DFT results

WSnS₄ (P6̄m2); optB88-vdW; min. optical phonon freq. at Γ (imag. as negative): -25.59 cm⁻¹
AlB2-type ZrB₂, +3.6% axial strain in the [112̄0] direction; r2SCAN; min. optical phonon freq. at Γ (imag. as negative): 429.1 cm⁻¹
Sc₂NbSbO₈ (Cm); MACE-MPA-0 (machine-learned potential); min. optical phonon freq. at Γ (imag. as negative): 59.78 cm⁻¹
ordered CdTe₀.₅S₀.₅ (P4/mmm); LDA; min. optical phonon freq. at Γ (imag. as negative): -52.47 cm⁻¹
SrSnO₃ (Imma), -1.5% (001) biaxial strain; PET-OMat-S (machine-learned potential); min. optical phonon freq. at Γ (imag. as negative): 79.76 cm⁻¹
Ba3NAs (Pm-3m), +1% uniaxial strain along [111]; PET-OMat-S (machine-learned potential); min. optical phonon freq. at Γ (imag. as negative): -139.5 cm⁻¹
PbSi₇C₄Ge₄ (P3m1); PET-OMAD-S (machine-learned potential); min. optical phonon freq. at Γ (imag. as negative): 14.33 cm⁻¹
PbZn3S4 (P3m1), on the lattice of CdZn3S4; MACE-MPA-0 (machine-learned potential); min. optical phonon freq. at Γ (imag. as negative): -26.35 cm⁻¹
CuAl (P4/mmm); PBE; min. optical phonon freq. at Γ (imag. as negative): 232.0 cm⁻¹
NaSrHg2 (Fm-3m); PET-OMAD-S (machine-learned potential); min. optical phonon freq. at Γ (imag. as negative): 44.74 cm⁻¹
TiMoN₂ (P3̄m1); MACE-MPA-0 (machine-learned potential); min. optical phonon freq. at Γ (imag. as negative): 168.6 cm⁻¹
CaBi2O4 (R3m); PBE; min. optical phonon freq. at Γ (imag. as negative): -58.07 cm⁻¹; mean electronic dielectric constant ε∞: 5.674; long-wavelength refractive index n∞ averaged over polarisation directions: 2.382; birefringence n∥ − n⊥ relative to the optic axis: -0.114
ZrVSi2 (R-3m); PET-MAD-S 1.6 (machine-learned potential) (remark: doubtful: it relaxed to a cell whose proportions differ from the given one's by over 8%); min. optical phonon freq. at Γ (imag. as negative): 204.8 cm⁻¹
LiCaTl₂ (F4̄3m); PET-MAD-S 1.6 (machine-learned potential); min. optical phonon freq. at Γ (imag. as negative): 74.16 cm⁻¹
ThCr2Si2-type BaRu2As2 (I4/mmm); r2SCAN; min. optical phonon freq. at Γ (imag. as negative): 76.23 cm⁻¹
defect chalcopyrite ZnIn₂Se₄, under biaxial strain of +2.25% in the (001) plane, other dimensions fixed; r2SCAN; min. optical phonon freq. at Γ (imag. as negative): 68.11 cm⁻¹; mean electronic dielectric constant ε∞: 6.600; long-wavelength refractive index n∞ averaged over polarisation directions: 2.569 [experimental value: ZnIn2Se4 (I-4): electronic permittivity = 6.84 (film, nanostructure, transmittance and reflectance)]
zinc-blende ZnS (F-43m), +4.5% shear strain between [110] and [001]; PBE; min. optical phonon freq. at Γ (imag. as negative): 257.9 cm⁻¹
ordered Cd₀.₅Zn₀.₅Se (R3m), +1% (0001) biaxial strain; PBEsol; min. optical phonon freq. at Γ (imag. as negative): 41.45 cm⁻¹
Sc₃C₂Cl (P3̄m1); SevenNet-0 (machine-learned potential); min. optical phonon freq. at Γ (imag. as negative): 113.5 cm⁻¹
Y₂MnSe₄ (Fd3̄m), constrained to the Y₂ZnSe₄ lattice; MACE-MPA-0 (machine-learned potential); min. optical phonon freq. at Γ (imag. as negative): 41.47 cm⁻¹
InBP₂ (P3m1); r2SCAN; min. optical phonon freq. at Γ (imag. as negative): 89.20 cm⁻¹
CuAgCl₂ (P4̄m2), external pressure of 1 GPa; MACE-MPA-0 (machine-learned potential); min. optical phonon freq. at Γ (imag. as negative): 32.13 cm⁻¹
TaSiC₂ (P6₃mc); MACE-MPA-0 (machine-learned potential); min. optical phonon freq. at Γ (imag. as negative): 57.49 cm⁻¹
wurtzite ZnO (P63mc), +1.6% uniaxial strain along [1-100], other dimensions held; r2SCAN+D3(BJ)-ATM; min. optical phonon freq. at Γ (imag. as negative): 93.32 cm⁻¹